Calculated properties

When InSb (F-43m) is measured, the volume is 34.12 Å³/atom (diffraction). mBEEF gives InSb (space group P-6m2) a volume of 26 Å³ per atom.